* SiSeS (space group Cmmm, no. 65): DFT (r2SCAN) effective mass of electrons 1.92 m_e
* HfTcP (space group Pnma, no. 62): DFT-PBE calculated band gap 0.00 eV
* GaNH2 (space group P-3m1, no. 164): the Bethe-Salpeter equation (on r2SCAN's bands) S_1 exciton binding energy (BSE) 0.379 eV, splitting between the lowest singlet and the lowest bright exciton 0.000 meV, total oscillator strength of the first bright excitonic transition 1.98 per nm³
* WAs2 (space group C2/m, no. 12): r2SCAN+rVV10 density 10.96 g cm⁻³, formation energy with respect to competing phases 4 meV/atom, cohesive energy E_c 4.93 eV per atom, total DOS at the Fermi energy 0.34 per eV per atom
* TiNb10Cu (space group P4mm, no. 99): DFT (r2SCAN) formation energy from the elements 0.01 eV per atom
* LiZn2Al (space group P-3m1, no. 164): DFT (r2SCAN) volume per atom 14.9 Å³ per atom
* Li3LaBi2 (space group P-3m1, no. 164): hybrid DFT (HSE06) calculated E_g (direct) 1.09 eV
* Sn3PF3 (space group R3c): DFT (r2SCAN) volume per atom 20.9 Å³ per atom
* ZnZrS2Cl2 (space group P-3m1, no. 164): r2SCAN+D4 (remark: or more) electron effective mass in the heaviest direction 50 m_e, highest hole effective mass in any crystal direction 50 m_e
* LaThB2N2 (space group Amm2): anisotropic Eliashberg theory in PBEsol T_c obtained by solving the anisotropic Eliashberg equations 0.0 K
* Sr2TiNbO5S (space group P4mm): DFT (r2SCAN) formation energy from the elements -2.96 eV per atom
* Na3PO4 (space group I-42m): r2SCAN+rVV10 total magnetic moment per atom 0.00 μB per atom
* CaZrNI3 (space group P21/c, no. 14): r2SCAN+rVV10 effective mass of electrons 0.46 m_e
* Li6MgBr6Cl2 (space group Fm-3m, no. 225), start: r²SCAN: GW (G₀W₀@r2SCAN) calculated band gap 7.85 eV
* Ag2CdGeS4 (space group Pmn21, no. 31): hybrid DFT (HSE06) calculated band gap 1.79 eV; vs measured: Ag2CdGeS4 (Pna21): band gap = 2.32 eV (UV/vis/NIR diffuse reflectance)
* YNiAl (space group P-62m, no. 189): DFT (r2SCAN) formation energy from the elements -0.59 eV per atom
* CaMg2GaN3 (space group R3m): DFT (r2SCAN) maximum piezoelectric coupling k² of a plate's thickness-extension mode 2.7 %, max. longitudinal piezoelectric d coefficient 6.1 pC/N, e_33,max 1.03 C/m², maximum longitudinal piezoelectric voltage coefficient 45.5 mV m/N, hydrostatic piezoelectric coefficient d_h 0.8 pC/N, highest shear piezoelectric constant d of any crystal cut 11.3 pC/N
* RhPo2 (space group Pa-3, no. 205): anisotropic Eliashberg theory in PBEsol T_c obtained by solving the anisotropic Eliashberg equations 3.2 K
* Na3LuSb2F12 (space group P3): DFT (r2SCAN) formation energy from the elements -3.07 eV per atom
* KSbO2 (space group C2/c, no. 15): DFT (r2SCAN) density 4.25 g cm⁻³, formation energy with respect to competing phases -37 meV/atom, cohesive energy E_c 3.92 eV per atom
* Ga2O3 (space group Cc, no. 9): hybrid DFT (HSE06) calculated E_g (direct) 4.05 eV; vs measured: Ga2O3 (β, C2/m): smallest direct gap = 4.9 eV (ARPES)
* Li3NiSi (space group R3m, no. 160): DFT-PBEsol electron-phonon resistivity at 300 K along the direction of highest conductivity 7.79 uOhm cm, electrical resistivity anisotropy ratio (max/min) 23.75, phonon contribution to the electrical resistivity at 77 K (Ziman formula) 1.25 uOhm cm, phonon-limited temperature coefficient of resistivity α (300 K) 0.40 % per K, electron momentum relaxation time at 300 K (Drude model) 19.3 fs, unscreened plasma energy ħω_p calculated with the PBEsol functional 4.71 eV
* PtCuIn3Sn (space group Pmm2), wavelength: 900, thickness: 10: PBEsol, for the best-conducting or the mean polarisation lowest plasmon energy for the electric field along the most conductive direction or averaged over directions 12.64 eV
* LiTmCuF6 (space group P312, no. 149): a learned potential energy difference E(lowest other structure found) − E(crystal) with both relaxed by an ML potential instead of DFT -16 meV/atom